Simulation summary

formula  space group  experiment  theory  theoretical bandgap energy [eV]
KYS<sub>2</sub>  R-3m  KYS2 (R-3m): band gap 4.01 eV (doped, band edge in photoluminescence excitation)  GW (G₀W₀@PBE)  3.85